DFT results

According to HSE06, Mg3Hg3S4Se2 in P3m1 has a volume of 25.4 Å³/atom.

According to PBEsol, BaSr2CdTe4 in P2/m has a bulk modulus of 35 GPa.

According to HSE06, hexagonal graphite (carbon) (sheared by +2.4% between the [11-20] and [0001] axes) has a theoretical band gap of 0.00 eV. As measured, unstrained C (graphite, P63/mmc) has a band gap of 0.0 eV (0 K).

At the RPA@r²SCAN level, CaLiYIn in F-43m shows a formation energy of -0.30 eV/atom.

According to HSE06, CdLaYAl in F-43m has a theoretical band gap of 0.00 eV.

According to HSE06, WC-type molybdenum phosphide (+2.4% axial strain in the [1-100] direction) (remark: without LO-TO splitting) has a highest zone-center phonon of 420 cm-1. When unstrained MoP (P-6m2) is measured, the highest zone-centre phonon is 409 cm⁻¹ (single crystal, Raman at room temperature).

At the PBEsol level, Fe3Si in Fm-3m (-2.4% uniaxial strain along [001]) shows a theoretical band gap of 0.00 eV. Experiment gives unstrained Fe3Si (Fm-3m) a band gap of 0 eV (metallic, no gap).

At the PET-OMat-S (machine-learned potential) level, AgZr in P-3m1 shows a volume of 20.7 Å³/atom. In the lab, AgZr (P4/nmm) shows a volume of 19.85 Å³/atom (diffraction).

According to r2SCAN, hafnium diantimonide (HfSb2) in P4/nmm (sheared by +2.25% between the [110] and [001] axes) has a density of states within about 0.2 eV of the Fermi level of 0.341 states/eV per atom, an energy relative to the unstrained cell of 0.969 meV/atom and a shear stress of 0.540 GPa.

According to r2SCAN, WTi4C5 in I4/m has a resistivity at 300 K of 26.6 μΩ cm.

At the LDA level, MgZr3N in Pm-3m shows a formation energy of -0.92 eV/atom.

According to LDA, InSn in P4/mmm (remark: without LO-TO splitting) has a highest zone-center phonon of 94 cm-1.

According to r2SCAN, Cs2ThBr6 in P-3m1 (remark: doubtful) has a hole mass (harmonic mean over directions) of 1.620 m_e.

According to Stillinger-Weber (force field), ordered Hg0.5Zn0.5S0.25Te0.5Se0.25 in Pm has a volume of 27.2 Å³/atom.

According to HSE06, Pt6ZnSb in Fm-3m has a volume of 15.5 Å³/atom.

According to PBEsol, Mg2Mn2S3Te in Pm has a formation energy of -0.78 eV/atom.

According to HSE06, CuPSe in Pmn21 has a volume of 17.9 Å³/atom.

At the mBEEF level, MgZnS2 in P3m1 (at 2 GPa) shows a volume of 20.7 Å³/atom.

According to r2SCAN, KNaAu2Te2 in P-3m1 has a density of 6.835 g/cm³, a mean distance to the nearest neighbour of 2.970 Å, a lattice constant a of 4.683 Å, a lattice constant c of 9.096 Å and a mean distance from the Au site to its 3 nearest neighbours of 2.707 Å.

According to LC-ωPBE, Pb3Ge2S2Se3 in R3m has a volume of 25.9 Å³/atom.

At the r2SCAN level, Pd2AgZn in Fm-3m (under 16 GPa pressure) shows a density of states within about 0.2 eV of the Fermi level of 0.160 states/eV per atom and a mean Fermi velocity of 10.79 10⁵ m/s.

According to PBEsol, In3BAsSb3 in R3m has a volume of 28.7 Å³/atom.

At the PBEsol level, Mn3Pb in P6_3/mmc shows a lowest optical phonon at the zone centre (negative if imaginary) of 22.14 cm⁻¹.

At the PBEsol level, ScRuNiGa in F-43m shows a density of states within about 0.2 eV of the Fermi level of 0.271 states/eV per atom, a mean Fermi velocity of 3.823 10⁵ m/s, a shear modulus (Hill average) of 73.22 GPa, a Young's modulus (Hill average) of 192.1 GPa, an elastic constant C11 of 249.0 GPa and an elastic constant C12 of 130.2 GPa.

According to HISS, TiMoN in P4/nmm has a bulk modulus of 295 GPa.

According to rMS-RPBEl, NbVPd2 in P4/mmm (remark: doubtful) has a mean Fermi velocity of 4.043 10⁵ m/s.

At the PET-OMat-S+D3(BJ) (machine-learned potential) level, half-Heusler TiCoAs (under 4 GPa pressure) shows a volume of 13.8 Å³/atom.

According to r2SCAN, MnSn4 in Im-3m has a formation energy of 0.07 eV/atom.

At the PBEsol+U level, ordered Cd0.5Zn0.5S in R3m (-2.4% axial strain in the [0001] direction) shows a theoretical smallest direct gap of 1.401 eV.

According to r2SCAN, V2RhC in P63/mmc has a formation energy of -0.58 eV/atom.

At the optB88-vdW level, Sr2YAgTe4 in P2/m shows an electron effective mass of 0.39 m_e.

According to HSE12s, SrAgIn in Imm2 (-2.25% biaxial strain in the (001) plane) (remark: without LO-TO splitting) has a highest zone-center phonon of 139 cm-1.